optB88-vdW gives the (10-10) surface of hexagonal LiZrTa intermetallic in P6_3/mmc (8.2 Å thick) a WF of 3.1 eV. PBE gives a Mg-for-Sc substitution (MgSc) in trigonal ScGe2SbTe5 in P3m1 (substituted fraction x = 1/4) a computed max. energy gap near E_F of 0.353 eV and a computed ε(lowest unoccupied) − ε(highest occupied) of 0.000 eV. As measured, SnS2 (P63mc) has a band gap of 2.22 eV (4-layer polytype, optical absorption). PBE0 gives 4H-stannic sulfide in P6_3mc a computed max. energy gap near E_F of 2.693 eV and a computed ε(lowest unoccupied) − ε(highest occupied) of 2.693 eV. PBEsol gives the (001) surface of monoclinic Ru3Co intermetallic in C2/m (9.1 Å thick) an avg. NN distance r_NN of 2.532 Å, an extent of the slab's atomic coordinates along the surface normal of 7.442 Å and a minimum interatomic distance of 2.515 Å. PBEsol gives triclinic Sc2InGaAl4O12 in P1 an average electron effective mass of 0.38 m0. PBE+D3(BJ) predicts that a Cd-for-Ga substitution (CdGa) (site 3 of 4) in trigonal ordered GaSe0.25S0.75 in P3m1 (substituted fraction x = 1/16) has a unit cell dimension a of 3.685 Å, a cell parameter along the c axis of 15.40 Å, a ⟨d⟩ from the doped site to its 4 NNs of 2.510 Å and a per-atom volume change ΔV/V_0 of 0.104 %. PBEsol gives Zr substituting for Nb in NbV2MoO6 in R3 (1 in 4) (remark: doubtful) a unit cell dimension a of 4.883 Å, a cell parameter along the c axis of 15.12 Å, a ⟨d⟩ from the doped site to its 6 NNs of 2.097 Å and a per-atom volume change ΔV/V_0 of 1.019 %. r2SCAN gives the (11-20) surface of rhombohedral Hf2Zr2CN3 in R3m (8.1 Å thick) a density of states within about 0.2 eV of the Fermi energy of 0.403 states/eV per atom. PBE gives the (100) surface of monoclinic Hf4AgIn intermetallic in C2/m (11.6 Å thick) a γ_surf of 2.6 J m⁻². r2SCAN predicts that the (001) surface of tetragonal barium molybdenum sulfide (BaMoS4) in I4_1/a (16.2 Å thick) has an avg. NN distance r_NN of 2.355 Å, an extent of the slab's atomic coordinates along the surface normal of 14.82 Å and a minimum interatomic distance of 2.179 Å. optB88-vdW predicts that orthorhombic SiCO4 in C222_1 has a direction-averaged hole mass m_h (harmonic mean) of 2.012 m0. Experimentally, MoC (phase not stated) has a work function of 3.8 eV. PBEsol predicts that the (10-10) surface of hexagonal molybdenum monocarbide in P6_3/mmc (5.0 Å thick) has a WF of 4.6 eV. LDA predicts that a P-for-S substitution (PS) in orthorhombic ordered TiSe0.5S0.5 in Pmm2 (+1.2% biaxial strain in the (010) plane ({11-20} of the parent hexagonal lattice), 1 in 8 substituted) has a substitution energy E_sub of 1.1 eV. PBE predicts that a neutral native N interstitial (N_i) in monoclinic indium aluminum gallium nitride (In2AlGaN4) in Pm (32-atom simulation cell) has a max. displacement of host atoms of 0.623 Å. rev-vdW-DF2 gives a 2D form of monoclinic Ge2BiSb3Te8 in Pm (1-layer-thick film) an avg. NN distance r_NN of 2.974 Å, a thickness d from the bottommost to the topmost atom of 11.23 Å, a unit cell dimension a of 4.257 Å and a unit-cell edge length b of 7.374 Å. r2SCAN predicts that rhombohedral TiSi4C5 in R3m has a unit cell dimension a of 3.116 Å and a cell parameter along the c axis of 38.78 Å. PBE predicts that tetragonal hafnium tantalum oxide (HfTaO4) in P4/mmm (remark: doubtful) has a density of states within about 0.4 eV of the Fermi energy of 0.555 states/eV per atom. PBE gives the (010) surface of monoclinic Pt2AgCu4Al3 intermetallic in Cm (6.3 Å thick) a density of states within about 0.2 eV of the Fermi energy of 0.454 states/eV per atom. HSE06@PBE gives the (110) surface of K2ClBr in P4/mmm (13.1 Å film) a computed E_g (direct) of 5.732 eV. LDA gives tetragonal YNbPd intermetallic in I4mm (remark: doubtful: it includes the strain energy of another functional's geometry) a formation energy per atom of -0.2 eV/atom. optB88-vdW predicts that TaWN2 in Imm2 has a computed band-gap energy of 0.0 eV. PBE+D3(BJ) gives a sheet of Sn4S5Se3 in Cm (2 layers) (remark: doubtful) an ionisation energy of 6.0 eV. PBEsol gives cubic rhenium ditelluride in Pa-3 (remark: doubtful) a density of states within about 0.4 eV of the Fermi energy of 1.024 states/eV per atom. PBEsol gives the (100) surface of monoclinic titanium molybdenum silicide (TiMoSi2) in P2_1/m (9.7 Å thick) a γ_surf of 1.8 J m⁻².